crystal & space group & case & method & remark & average volume per atom [Å³/atom] & lab value \\
\hline
SnGeSi6 & Pmm2 & at 3 GPa & PBEsol & - & 21.2 & - \\
ordered Sn$_{0.125}$Ge$_{0.25}$Si$_{0.625}$ & P3m1, no. 156 & - & PET-OMat-S (machine-learned potential) & - & 22.8 & - \\
ordered SrSe$_{0.5}$Te$_{0.5}$ & P4/mmm, no. 123 & - & LDA & - & 31.9 & - \\
Hf$_{4}$O & Pm$\bar{3}$m, no. 221 & - & MS-PBEl & - & 17.9 & - \\
MgHfPd$_{2}$ & Fm$\bar{3}$m, no. 225 & (111)-plane biaxial strain: +1% & r2SCAN & - & 17.2 & - \\
TlInSe$_{2}$ & R3m, no. 160 & - & r2SCAN & - & 27.3 & TlInSe2 (I4/mcm): volume 27.77 Å³/atom (diffraction) \\
Hf2TiCN2 & Imm2 & - & SevenNet-l3i5 (machine-learned potential) & - & 11.4 & - \\
TaSb2 & P4/nmm & - & vdW-DF-cx & - & 22.5 & - \\
zinc-blende BeTe & - & under uniaxial strain of -2.25% in the [110] direction & GFN1-xTB (tight binding) & - & 21.1 & - \\
Ti$_{4}$CoP & I422, no. 97 & - & HSE06 & - & 14.3 & - \\
ordered Ba$_{0.5}$Ca$_{0.5}$F & R$\bar{3}$m, no. 166 & - & LDA & - & 24.3 & - \\
LiGaSeS & I2$_{1}$2$_{1}$2$_{1}$, no. 24 & (001)-plane biaxial strain: -0.75% & CHGNet 0.3.0 (machine-learned potential) & - & 22.3 & - \\
Ti$_{2}$Ni & I4/mmm, no. 139 & (001)-plane biaxial strain: +1.2% & HISS & - & 14.4 & unstrained Ti2Ni (Fd-3m): volume 14.94 Å³/atom (diffraction) \\
Mg$_{2}$IrPtCu$_{4}$ & I4/mmm, no. 139 & - & MS-B86bl & - & 13.4 & - \\
Cu2SiS3 & Imm2 & -0.75% biaxial strain in the (010) plane & LDA & - & 16.5 & - \\
Sc$_{2}$PtPd & Fm$\bar{3}$m, no. 225 & - & r2SCAN & - & 17.7 & - \\
Sc$_{5}$InN$_{6}$ & P2/m, no. 10 & - & PBEsol & - & 11.4 & - \\
La6InAgZn4 & I4/mmm & - & HSE12 & - & 28.0 & - \\
Mg$_{4}$PdAu$_{3}$Al$_{2}$ & C2, no. 5 & - & r2SCAN & - & 18.4 & - \\
LaTaN2Se & P4mm & - & PBEsol & - & 18.5 & - \\
RbSbF$_{6}$ & R$\bar{3}$, no. 148 & - & SevenNet-l3i5 (machine-learned potential) & doubtful: it relaxed to a cell whose proportions differ from the given one's by over 8% & 22.0 & - \\
δ-Cr & - & - & SevenNet-0 (machine-learned potential) & - & 11.7 & Cr (Im-3m): volume 11.99 Å³/atom (diffraction) \\
RbSrMg$_{4}$ & F$\bar{4}$3m, no. 216 & - & mBEEF & - & 33.8 & - \\
AgInTeSe & I2$_{1}$2$_{1}$2$_{1}$, no. 24 & - & PBEsol & - & 30.1 & - \\
HfSc$_{3}$Ni$_{2}$ & Fmm2, no. 42 & - & HSEsol & - & 18.3 & - \\
SrCaAuSb & F$\bar{4}$3m, no. 216 & under uniaxial strain of +1.5% in the [100] direction & PET-OMAD-S (machine-learned potential) & - & 27.3 & - \\
ScHf$_{3}$N$_{2}$S$_{2}$ & P3m1, no. 156 & - & SevenNet-0 (machine-learned potential) & - & 14.5 & - \\
ScZr2MgN & P4/mmm & +1.6% biaxial strain in the (001) plane & PET-OMat-S (machine-learned potential) & - & 18.8 & - \\
ordered Hf$_{0.5}$Ti$_{0.5}$GeSi & C2, no. 5 & - & r2SCAN & - & 15.9 & - \\
Ag$_{2}$GeSeTe$_{2}$ & Cmc2$_{1}$, no. 36 & - & PBEsol & - & 28.4 & - \\
half-Heusler ZrPtPb & - & - & PET-OMat-S (machine-learned potential) & - & 22.9 & - \\
Ge$_{5}$C & I$\bar{4}$m2, no. 119 & - & r2SCAN & - & 18.8 & - \\